Calculated properties

SrRuOsO$_6$ (P312), nitrogen incorporated on the oxygen sublattice, 16.7% N substitution by HSE06 (remark: doubtful) => calculated max. energy gap near E$_F$ 1.083 eV, calculated occupied-unoccupied gap 1.083 eV
Nb$_4$Pt$_5$Ge$_5$ (C2), neutral platinum vacancy defect (8-fold site), 28-site supercell by HSE06 => calculated max. energy gap near E$_F$ 0.936 eV, calculated occupied-unoccupied gap 0.936 eV
wurtzite InP (P6$_3$mc) by mBJ => calculated max. energy gap near E$_F$ 1.621 eV, calculated occupied-unoccupied gap 1.621 eV; vs measured: InP (P63mc): band gap 1.42 eV (nanostructure, 300 K, photoluminescence)
wurtzite MgTe (P63mc), Co substituting for Mg, 1 in 24 by r²SCANh => calculated max. energy gap near E$_F$ 2.712 eV, calculated occupied-unoccupied gap 2.712 eV, total spin magnetic moment of the cell 3 μ_B, maximum local spin moment 2.568 μ_B; vs measured: undoped MgTe (β, wurtzite, P63mc): band gap 3.49 eV (direct)
Mo$_2$STe$_3$ (P3m1), neutral oxygen interstitial, 24-site supercell by MN15 (remark: doubtful) => calculated max. energy gap near E$_F$ 1.402 eV, calculated occupied-unoccupied gap 1.402 eV
BaCuN (P4$_2$/mmc), magnesium incorporated on the copper sublattice, site fraction 1/8 by HSE06 => calculated max. energy gap near E$_F$ 0.269 eV, calculated occupied-unoccupied gap 0.000 eV
Cu$_2$HgSiS$_2$Te$_2$ (C2) by MS0 => calculated max. energy gap near E$_F$ 0.342 eV, calculated occupied-unoccupied gap 0.342 eV
BaCaAg$_2$As$_2$ (P-3m1), gold incorporated on the silver sublattice, site fraction 1/8 by r²SCANh => calculated max. energy gap near E$_F$ 0.479 eV, calculated occupied-unoccupied gap 0.479 eV
Pb$_2$Cd$_2$S$_3$Te (Pm) by HSE06 => calculated max. energy gap near E$_F$ 1.745 eV, calculated occupied-unoccupied gap 1.745 eV
K$_5$AuO$_2$Te (P4/mmm), neutral antisite tellurium on the gold sublattice, 36-site supercell by r²SCANh => calculated max. energy gap near E$_F$ 2.041 eV, calculated occupied-unoccupied gap 0.000 eV, total spin magnetic moment of the cell 1 μ_B, maximum local spin moment 0.249 μ_B
LaAgSeTe (R-3m), neutral Se interstitial, 32-atom cell by PBEsol => calculated max. energy gap near E$_F$ 0.967 eV, calculated occupied-unoccupied gap 0.967 eV
In2Ga2P3As (Fmm2), Al substituting for Ga, 1 in 8 by evGW@r²SCAN => calculated max. energy gap near E$_F$ 1.477 eV, calculated occupied-unoccupied gap 1.477 eV